compound  symmetry  method  atomic volume [A^3/atom]  observed
LiNbO3-type ZnGeO3  R3c  GGA-PBEsol  9.6  -
monoclinic Al2 Ga1 N8 Nb3  Pm  DFT-LDA  13.8  -
monoclinic S3 Sb4 Te3  Cm  PBE+D3(BJ)  27.4  -
rhombohedral Ga1 P1  R-3m  PBE+D3  21.0  Ga1 P1 (F-43m): volume = 20.24 Å³/atom (diffraction)